At the DFT (PBEsol) level, KNa$_{4}$Br$_{5}$ (Immm, #71) shows an atomic volume of 27.9 Å³/atom.
At the GFN1-xTB (tight binding) level, Ag7Cu (Fm-3m) shows an atomic volume of 18.4 Å³/atom.
At the DFT (r2SCAN) level, Hf$_{3}$SnC$_{4}$ (Pm, #6) shows an atomic volume of 13.9 Å³/atom.
At the DFT (r2SCAN) level, Nb$_{2}$Ti$_{3}$Mo$_{4}$ (P$\bar{3}$m1, #164) shows an atomic volume of 16.3 Å³/atom.
According to PET-OMat-S (machine-learned potential), Tl$_{2}$SeCl$_{4}$Br$_{2}$ (I4/mmm, #139) (ε$_{biax}$ = -1.5% in the (001) plane) has an atomic volume of 30.0 Å³/atom.
According to OFR2, Al8N4AsP3 (Cm) (+2.25% uniaxial strain along [010]) has an atomic volume of 15.0 Å³/atom.
According to hybrid DFT (HSE06), Ag4CdHgSn2S4Se4 (P1) (at 3 GPa) has an atomic volume of 25.1 Å³/atom.
At the DFT (LDA) level, h-BN (P6$_{3}$/mmc, #194) shows an atomic volume of 8.6 Å³/atom. Experimentally, it has a volume of 9.04 Å³/atom (diffraction).